DFT results

Compound & Symmetry & System & lab value & Theory & Remark & Result \\
\hline
InGaSe2 & P63mc & 2D form, 2-layer & - & PBE+D3(BJ) & - & mean distance to the nearest neighbour 2.571 Å; height between the outermost atoms 13.33 Å; mean spacing of the layers 8.210 Å \\
Ag3CuI4 & P-43m & neutral O interstitial defect, 32 atoms/cell & - & PBE & - & largest shift of a host atom 0.744 Å \\
SnSiC2 & R3m & (11-20) slab, thickness t = 5.0 Å & - & PBEsol & - & ionization potential 4.8 eV \\
TiNbMn3Fe & Cmc21 & - & - & LDA & - & formation energy -0.3 eV/atom \\
Ti4PdPt3Si4 & P-43m & - & - & rSCAN & - & electron effective mass 0.54 m_e \\
LaLuO3 & P3m1 & - & - & PBE & - & lowest optical phonon at the zone centre (negative if imaginary) 93.94 cm⁻¹; mean electronic relative permittivity 4.500 \\
Sc2AlN3 & P-3m1 & (10-10) surface, 8.1 Å film & - & LDA & - & calculated smallest direct gap 0.793 eV \\
MgBe3O4 & Cm & - & - & PBE & - & static dielectric constant 9 \\
TaW5Nb2C6 & Pm & - & - & PBE & - & density of states within about 0.4 eV of the Fermi level 0.393 states/eV per atom; energy of mixing from Ta3NbC3 and W3NbC3 in the R3m structure 5.594 meV/atom \\
CdZnSe2 & R3m & (11-20) surface, 12.6 Å film & - & PET-OMat-S+D3(BJ) (machine-learned potential) & - & surface energy 0.4 J/m2 \\
AlBN2 & Pmc21 & (0 1 0) slab, thickness t = 5.0 Å & - & r2SCAN & - & mean distance to the nearest neighbour 1.575 Å; distance between the film's outermost nuclei 3.474 Å; shortest distance between two atoms 1.451 Å \\
cotunnite-type SnCl2 & - & In-on-Sn substitution, 1/8 substitution & - & r2SCAN+rVV10 & - & net spin moment of the cell 1 μB; largest spin moment on one atom 0.421 μB \\
BiSbSe3 & C2/m & 2D form, thickness 1 layer & - & HSE06 & - & calculated band gap 1.4 eV \\
GeSi3O8 & P2/m & neutral Ge-site vacancy, pure-element reservoirs, 72-atom supercell & - & BLYP & doubtful: it includes the strain energy of another functional's geometry & formation energy 9.4 eV \\
stishovite (SiO2) & - & (1 1 0) slab, thickness t = 6.0 Å & SiO2 (amorphous): ionisation energy = 9.4 eV & HSE06@PBE & - & ionization potential 9.5 eV \\
NiPd & R-3m & - & - & MEAM (force field) & - & volume 13 Å³/atom \\
MoRu & P-6m2 & (11-20) surface, 4.1 Å film & - & PBEsol & - & density of states within about 0.2 eV of the Fermi level 1.323 states/eV per atom \\
bcc Fe & - & (0 0 1) slab, thickness t = 8.5 Å & work function = 4.68 eV (bcc, single crystal, (001) face) & PBE & - & work function 3.9 eV \\
InBPSb & P3m1 & (11-20) slab, thickness t = 3.9 Å & - & PET-OMat-S+D3(BJ) (machine-learned potential) & - & surface energy 0.7 J/m2 \\
Mg2CdZnO4 & Amm2 & Ga-on-Cd substitution, 1/4 substitution & - & PBEsol+D3 & - & calculated widest gap near the Fermi level 1.470 eV; calculated gap between filled and empty levels 0.000 eV \\
Rb2BiSbAl2O7 & P3m1 & - & - & PBE & - & volume 19 Å³/atom \\
Ge2SSe & Pmc21 & 2D form, thickness 1 layer & bulk Ge2SSe (alloy, Pnma): band gap = 1.28 eV (optical absorption) & LDA (VWN) & - & calculated band gap 1.4 eV \\
In2NP & P3m1 & (11-20) slab, thickness t = 3.9 Å & - & PBE & - & ionization potential 5.3 eV \\
SrCaSi4 & P2/c & - & - & PBE & doubtful: it includes the strain energy of another functional's geometry & formation energy -0.4 eV/atom \\
B1 PbSe & - & (1 1 0) slab, thickness t = 17.6 Å & - & rSCAN & doubtful: it includes the strain energy of another functional's geometry & surface energy 0.4 J/m2 \\
WMo & - & thin (001)-oriented layer, ~13 Å slab cut parallel to {110} of the cubic parent structure, with Re occupying the outermost Mo sites & - & PBEsol+SOC & - & work function 5.0 eV \\
H4CdZnO4 & P2/m & 2D form, thickness 1 layer & - & r2SCAN+D3(BJ) & - & ionization potential 4.3 eV \\
Nb2WMo2 & R-3m & (0001) slab, thickness t = 9.2 Å & - & PBE & doubtful: it includes the strain energy of another functional's geometry & surface energy 3.2 J/m2 \\
Fe2AlB2 & Cmmm & (100) surface, 5.8 Å film & - & LDA & - & work function 4.8 eV \\
PtNi3Si4 & R3 & neutral Pt-on-Si antisite (next to 6 Ni, 1 Pt and 6 Si), 32-atom cell, from the pure elements & - & PBEsol & - & formation energy -1.8 eV \\
ZrTiN2 & Pmmn & (100) surface, 7.7 Å film & - & revPBE & doubtful: it includes the strain energy of another functional's geometry & surface energy 2.4 J/m2 \\
HfZrTi2O8 & C222 & - & - & LDA & - & mean distance from Hf to its 6 nearest neighbours 2.042 Å \\